{"compound": "Ti4CrMoCo2", "space_group": "P4/mmm", "method": "PET-OMat-S (machine-learned potential)", "volume per atom [A^3/atom]": 14}
{"compound": "CI2Se4", "space_group": "Pna21", "system": "pressure: 6 GPa", "method": "rVV10", "directional harmonic mean hole mass ⟨1/m_h*⟩⁻¹ [mₑ]": 1.439}
{"compound": "TiTaRe2Mo2", "space_group": "Imm2", "system": "pressure: 5 GPa", "method": "r²SCAN", "maximum first-shell Mo–neighbour separation r_max [angstrom]": 2.583, "dilatation ΔV/V [%]": -1.822}
{"compound": "Cs3KAg2Sb2", "space_group": "Pm", "method": "r²SCAN", "bulk modulus B [GPa]": 16}
{"compound": "YNiSb", "space_group": "F-43m", "method": "DFT-LDA", "calculated direct band gap [eV]": 1.303}
{"compound": "C20H10N2", "space_group": "P-1", "system": "pressure: 4 GPa", "method": "SCC-DFTB+LJ (tight binding)", "m_e* [mₑ]": 8.34}
{"compound": "SrLi2Y3S6", "space_group": "C2/m", "method": "r²SCAN+SOC", "average DOS within approximately ±0.4 eV of the Fermi level [states/eV per atom]": 0.235}
{"compound": "Mg2CoCuN2", "space_group": "Pmmm", "method": "HSE", "largest on-site spin moment [Bohr magnetons]": 1.743}
{"compound": "MgY2Zn2Cd2", "space_group": "P-1", "system": "P-1 order with 29% unlike pairs", "method": "PET-OMat-S (machine-learned potential)", "volume per atom [A^3/atom]": 23}
{"compound": "hexagonal lanthanum(III) oxide", "space_group": "P-3m1", "system": "+1.8% shear deformation between [11-20] and [1-100]", "method": "HSE", "calculated VBM–CBM gap [eV]": 5.3, "experiment": "unstrained La2O3 (P-3m1): band gap 5.7 eV"}
{"compound": "Zr5NiZn4", "space_group": "P4/mmm", "system": "(001) biaxial strain, ε = +1.6%", "method": "GGA-PBEsol", "strain energy per atom [meV atom⁻¹]": 2.384, "mean biaxial stress (tension positive) [GPa]": 1.468}
{"compound": "C10H10Cl6IN2P", "space_group": "C2/m", "method": "DFT-LDA", "remark": "doubtful: it includes the strain energy of another functional's geometry", "enthalpy of formation [eV per atom]": -0.3}
{"compound": "AgTi7", "space_group": "Fm-3m", "method": "GGA-PBEsol", "volume per atom [A^3/atom]": 17}
{"compound": "nickel monosilicide", "space_group": "P4/mmm", "method": "GGA-PBEsol", "Debye temperature derived from elastic moduli [K]": 307.3, "experiment": "NiSi (Pnma): Debye temperature 497 K (single crystal, calorimetric, T^3 term of the low-temperature specific heat)"}
{"compound": "Fe5Pt6Ni", "space_group": "Cmmm", "method": "r²SCAN", "enthalpy of formation [eV per atom]": -0.3}
{"compound": "Sc2Pd3Ag", "space_group": "P4mm", "method": "GGA-PBEsol", "average DOS within approximately ±0.2 eV of the Fermi level [states/eV per atom]": 0.609}